crystal	space group	system	lab value	method	remark	result
FePt$_{2}$Ni	P4/mmm	+1% biaxial strain in the (001) plane	-	PET-OMat-S (machine-learned potential)	-	atomic volume 13.8 A^3/atom
L10 PtMn	-	+0.8% uniaxial strain along [001]	-	DFT-PBEsol	-	magnetic moment per atom 0.00 μ_B/atom
Cu2CdGeTe4	I-42m	at 1 GPa	-	r²SCAN0	doubtful	theoretical smallest valence-to-conduction band gap at the same k-point 1.504 eV
BaIr2Sb2	I4/mmm	-	-	MS2	-	ΔE$_{f}$ -0.48 eV/atom
YTaN$_{2}$O	Pmc2$_{1}$	-	YTaN2O (alloy, Pnma): band gap 2.1 eV (diffuse reflectance)	DFT-HSE06	-	theoretical smallest valence-to-conduction band gap at the same k-point 3.063 eV
PbGe$_{2}$	I4$_{1}$/amd	on the lattice of SnGe2	-	optPBE-vdW	-	N(E) within ~0.2 eV of E$_{F}$ 0.181 states/eV per atom
ScRhCuZn	F-43m	-	-	DFT-HSE06	-	theoretical E$_{g}$ 0.00 eV
Hg2STe	P-4m2	+1% biaxial strain in the (001) plane	-	DFT-PBEsol	-	atomic volume 30.0 A^3/atom